At the PET-OMat-S (machine-learned potential) level, trigonal Al2Cu in P-3m1, trigonal (under biaxial strain of -1% in the (0001) plane) (remark: without LO-TO splitting) shows a highest Γ-point phonon frequency of 345 cm^-1. According to PET-MAD-S 1.6 (machine-learned potential), hexagonal LaZn3Si2 in P6/mmm, hexagonal has a formation energy of -0.21 eV atom⁻¹. According to MACE-MPA-0 (machine-learned potential), Cd2ReC2 in Imm2 (remark: without LO-TO splitting) has a highest Γ-point phonon frequency of 524 cm^-1. According to LDA, cubic Ga4P3N in P-43m, cubic has an atomic volume of 17.3 Å3/atom. According to HSE03, AlTaO4 in Cmc21 has a calculated band gap of 4.57 eV. According to GGA-PBEsol, hexagonal PdAg3 in P-6m2, hexagonal has a length of lattice vector a of 2.815 angstrom, a lattice parameter c of 9.357 angstrom, a density of 11.12 g cm⁻³ and a mean NN distance of 2.810 angstrom. Experimentally, WSeS (P3m1) has an optical gap of 1.84 eV (film, 1 layer, photoluminescence band centre). According to HSE06@PBE, trigonal WSeS (tungsten sulfoselenide) in P-3m1, trigonal (+1.2% [1-100] uniaxial strain) has a calculated band gap of 1.27 eV. According to SevenNet-l3i5 (machine-learned potential), hexagonal NbTiN2 in P-6, hexagonal has an atomic volume of 11.3 Å3/atom. At the revPBE level, cubic CoRu3Si8 in Pm-3m, cubic shows a density of states within about 0.4 eV of the Fermi energy of 0.529 states/eV per atom. At the LDA level, monoclinic CoAuCu2Sn4 in P2/m, monoclinic ((001)-plane biaxial strain: -3%, cell clamped out of plane) shows a density of states within about 0.2 eV of the Fermi energy of 0.463 states/eV per atom. According to GGA-PBEsol, Cu2InAlO4 in P-3m1 (+2% biaxial strain in the (10-10) plane) has a strain-induced change in total energy of 9.508 meV atom⁻¹ and a direction-averaged in-plane stress σip (positive for tension) of 6.363 GPa. At the r²SCAN level, orthorhombic Ba2PbO4 (barium orthoplumbate) in Pbam, orthorhombic shows a calculated minimum direct band gap of 2.014 eV.